We ran HSE06 hybrid DFT on ZnGa4ON4 (space group Imm2) and found that its calculated min. direct gap is 1.78 eV, its calculated E_gap with SO coupling is 1.71 eV, its calculated density is 5.98 g cm⁻³ and its energy relative to the most stable decomposition products is 58 meV per atom.
When Ga2SnSe3 (space group R3m) is calculated with HSE06 hybrid DFT, the calculated min. direct gap is 1.59 eV and the calculated E_gap with SO coupling is 1.41 eV.
We ran r2SCAN meta-GGA on BeAl2SiP4 (space group I-4) and found that its calculated min. direct gap is 1.60 eV.
When TaNbSiTe4 (space group P21/c) is calculated with HSE06 hybrid DFT, the calculated min. direct gap is 0.41 eV.
When Pt2IrTeSe5 (space group Pm) is calculated with HSE06 hybrid DFT, the calculated min. direct gap is 0.99 eV.
We ran HSE06 hybrid DFT on Be2Ga6Sn3B2O20 (space group P-1) and found that its calculated min. direct gap is 4.48 eV, its calculated density is 5.81 g cm⁻³ and its energy relative to the most stable decomposition products is 53 meV per atom.
When MgGeSb2 (space group I-42d) is calculated with HSE06 hybrid DFT, the calculated min. direct gap is 0.93 eV.
When Mn2W3O8 (space group P63mc) is calculated with r²SCAN+U, the calculated min. direct gap is 2.43 eV and the calculated E_gap with SO coupling is 2.34 eV.
When MgBe5N4 (space group P63mc) is calculated with HSE06 hybrid DFT, the calculated min. direct gap is 5.15 eV, the calculated density is 2.90 g cm⁻³ and the energy relative to the most stable decomposition products is 63 meV per atom.
We ran r²SCAN+U on Li2Mn5O10 (space group P-1) and found that its calculated min. direct gap is 1.22 eV.
When zinc-blende InAs is calculated with r²SCAN+rVV10, the calculated min. direct gap is 0.13 eV. Measurements on it find a band gap of 0.36 eV (cubic, 300 K).
We ran HSE06 hybrid DFT on Li3Ca4NbSi4 (space group P-43m) and found that its calculated min. direct gap is 0.90 eV.
We ran r²SCAN+rVV10 on TlCu3In6SiTe13 (space group P1) and found that its calculated min. direct gap is 0.84 eV.
We ran HSE06 hybrid DFT on Cd2ZnSe3 (space group Imm2) and found that its calculated min. direct gap is 1.71 eV. In the lab, Cd2ZnSe3 (alloy, P63mc) shows a band gap of 1.99 eV (295 K, photoluminescence).
When Li3Ag5Si4P8 (space group P2) is calculated with r2SCAN meta-GGA, the calculated min. direct gap is 0.70 eV.
When In2AlAsP3H3 (space group Cmc21) is calculated with HSEsol, the calculated min. direct gap is 2.19 eV, the calculated E_gap with SO coupling is 2.17 eV, the calculated density is 3.58 g cm⁻³ and the energy relative to the most stable decomposition products is 53 meV per atom.
When Mg4Al2Te7 (space group P21) is calculated with HSE06 hybrid DFT, the calculated min. direct gap is 2.91 eV.
When high-pressure cubic PdF2 is calculated with HSE06 hybrid DFT, the calculated min. direct gap is 3.15 eV.
When LiBC (space group P63/mmc) is calculated with HSE06 hybrid DFT, the calculated min. direct gap is 1.95 eV, the calculated density is 2.19 g cm⁻³ and the energy relative to the most stable decomposition products is -96 meV per atom.
When Lu2O3 (space group C2/m) is calculated with r²SCAN0, the calculated min. direct gap is 6.63 eV and the calculated density is 10.27 g cm⁻³. When Lu2O3 (Ia-3) is measured, the band gap is 5.5 eV. When Lu2O3 (phase not stated) is measured, the density is 9.42 g/cm³ (cubic).
When Na4SnGeBr2Cl6 (space group Cm) is calculated with r²SCAN+rVV10, the calculated min. direct gap is 2.06 eV.
We ran HSE06+D3 on AgHg2GaSe4 (space group I-42m) and found that its calculated min. direct gap is 0.65 eV, its calculated E_gap with SO coupling is 0.56 eV, its calculated density is 7.14 g cm⁻³ and its energy relative to the most stable decomposition products is 3 meV per atom.
We ran HSE06 hybrid DFT on InGa2As3 (space group I-4m2) and found that its calculated min. direct gap is 0.91 eV.
When Al6(C3H8N6)F20·2H2O (space group Fmm2) is calculated with r²SCAN+rVV10, the calculated min. direct gap is 4.88 eV.